First-principles data

- YVO4 (space group I41/amd): revPBE high-frequency dielectric constant 4.16
- hardystonite (Ca₂ZnSi₂O₇): revPBE+D3 high-frequency dielectric constant 3.04
- zinc-blende InP (space group F-43m): DFT-LDA high-frequency dielectric constant 11.6 [experiment: electronic permittivity = 9.55 (zincblende)]
- B1 MgS, geometry optimized with r2SCAN: hybrid DFT (HSE06) (remark: on the structure from r²SCAN) high-frequency dielectric constant 4.95 [experiment: electronic permittivity = 5.1 (rock salt)]
- orthorhombic HoFeO₃: PBE0 high-frequency dielectric constant 4.93
- Ca2MgSi2O7 (space group P-421m): PBE0 high-frequency dielectric constant 2.65
- LiGaO2 (space group Pna21), on the r2SCAN+D4 structure: DFT (r2SCAN) high-frequency dielectric constant 3.11 [experiment: electronic permittivity = 3.03 (along a, by spectroscopic ellipsometry)]
- Ni₃(BO₃)₂ (space group Pnnm), using the r2SCAN-rVV10 relaxed structure: hybrid DFT (HSE06) (remark: on the structure from r²SCAN+rVV10) high-frequency dielectric constant 3.63
- Sr2Nb2O7 (space group Cmc21): revPBE high-frequency dielectric constant 4.51
- cristobalite-type BPO₄: revPBE+D3 high-frequency dielectric constant 2.66 [experiment: electronic permittivity = 2.7 (tetragonal I-4, single crystal, in the basal plane, 300 K, FTIR reflectivity)]
- BeTe (space group F-43m): DFT (PBEsol) high-frequency dielectric constant 7.53 [experiment: electronic permittivity = 7 (zinc blende, 298 K, infrared reflection)]
- wulfenite (PbMoO₄), using the r2SCAN-rVV10 relaxed structure: DFT (r2SCAN) high-frequency dielectric constant 5.03